DFT results

Task: estimate the r²SCAN result for Lu2Rh9B6 (P6/mmm).
Answer: mean atomic volume 13.3 Å³ per atom

Q: What does r²SCAN give for MgMnB2O5 (P-1)?
A: The mean atomic volume is 9.9 Å³ per atom.

Q: What does OFR2 give for Fe5Ir3 (Cmmm)?
A: The mean atomic volume is 12.6 Å³ per atom.

Task: estimate the r²SCAN result for Ge4SeS3 (P-1).
Answer: mean atomic volume 22.8 Å³ per atom

Q: What does r²SCAN give for Na3OBr (Pm-3m)?
A: The mean atomic volume is 18.6 Å³ per atom.

In experiments on AlAs (F-43m), the volume is 22.67 Å³/atom (diffraction).
Q: What does r²SCANh give for AlAs?
A: The mean atomic volume is 22.8 Å³ per atom.

Q: What does r²SCAN give for Ba3CoIr2O9 (P63/mmc)?
A: The mean atomic volume is 13.5 Å³ per atom.

Q: What does r²SCAN+rVV10 give for MgCr2F12 (R-3)?
A: The mean atomic volume is 11.8 Å³ per atom.

Task: estimate the r²SCANh result for Ba3GeO5 (I4/mcm).
Answer: mean atomic volume 17.2 Å³ per atom

Task: estimate the r²SCAN+rVV10 result for C6N4S2Cl2 (P21/c).
Answer: mean atomic volume 14.9 Å³ per atom

As measured, MgAl2O4 (Fd-3m) has a volume of 9.42 Å³/atom (diffraction).
Q: What does r²SCAN+rVV10 give for MgAl2O4 spinel?
A: The mean atomic volume is 9.4 Å³ per atom.

Task: estimate the r²SCAN+rVV10 result for CoIrSb4C6O6F26 (P1).
Answer: mean atomic volume 14.8 Å³ per atom

Task: estimate the r²SCAN result for W3Re (Fm-3m).
Answer: mean atomic volume 15.6 Å³ per atom

Task: estimate the r²SCANh result for Mg15PbC8 (F-43m).
Answer: mean atomic volume 13.9 Å³ per atom

Task: estimate the r²SCAN result for Rb2SnSb2Se6 (P-3).
Answer: mean atomic volume 32.9 Å³ per atom

Q: What does r²SCAN+rVV10 give for Nb2InB (P63/mmc)?
A: The mean atomic volume is 16.4 Å³ per atom.